Simulation summary

[PBEsol] Zr4Ti2NbN7 (space group R-3m): formation energy from the elements = -1.79 eV atom⁻¹
[HSE06] tetragonal Ca9Ag18Cd2Ga16 (space group I4mm), two dopants in close proximity (remark: doubtful: it includes the strain energy of another functional's geometry): defect–defect interaction energy (negative if attractive) = -0.037 eV
[OFR2] Mg4Au3Ga (space group P4/mmm), (110) surface, 11.6 Å film: electronic density of states near the Fermi level (within about 0.2 eV) = 0.351 states/eV per atom
[PBEsol] rhombohedral Cd2SnSiO6 (space group R3), point defect Al_Sn, 1 of 4 replaced: net magnetic moment of the simulation cell (spin only) = 1 μB, maximum site-projected spin moment = 0.080 μB
[rVV10] SnPt3S4Se4 (space group Cm): average volume per atom = 22.3 Å³ per atom
[r²SCAN] tetragonal CaMgSb (space group I4/mmm), (100) surface, slab thickness = 8.8 Å: vacuum work function = 3.65 eV
[HSE06] trigonal BaCaAu2As2 (space group P-3m1), (11-20) surface, slab thickness = 8.9 Å (remark: doubtful: it includes the strain energy of another functional's geometry): surface energy γ = 0.73 J m-2
[PBEsol] Cs2MnF2Cl4 (space group I4/mmm): electron effective mass = 1.22 mₑ
[MACE-MPA-0 (machine-learned potential)] tetragonal Sc2TaCo3 (space group P4/mmm): bulk elastic modulus = 133 GPa
[HSE06] MgHg3Te4 (space group I-42m): calculated largest energy gap near the Fermi level = 0.753 eV, calculated ε(lowest unoccupied) − ε(highest occupied) = 0.753 eV
[v2-sregTM] trigonal IrAl6Si2 (space group P31m), point defect Pt_Ir, 1 of 6 replaced (remark: doubtful): electronic density of states near the Fermi level (within about 0.4 eV) = 0.263 states/eV per atom
[HSE06] TiAu8 (space group I4/mmm), neutral Au vacancy (next to 10 Au and 2 Ti), 27-atom cell, Au-rich (remark: doubtful: it includes the strain energy of another functional's geometry): formation enthalpy = 0.83 eV
[HSE06] monoclinic La3Pt8Zn (space group Cm), neutral point defect Vac_Pt (site 3 of 4), 36-atom supercell, elemental reference states (remark: doubtful: it includes the strain energy of another functional's geometry): formation enthalpy = 2.44 eV
[HSE06] M'-yttrium orthotantalate, point defect Rh_Ta, 1 of 4 replaced (remark: doubtful): calculated largest energy gap near the Fermi level = 1.719 eV [measured: YTaO4 (P2/c): optical gap = 5.1 eV (at an unstated temperature, from absorption and luminescence, on a powder)]
[HISS] tetragonal LaIr2GeSi (space group I4mm), (100) surface, slab thickness = 12.4 Å: calculated electronic band gap = 0.00 eV
[PBEsol] rhombohedral Fe3CoNi (space group R3m), (11-20) surface, slab thickness = 6.1 Å (remark: not the ground state): vacuum work function = 4.29 eV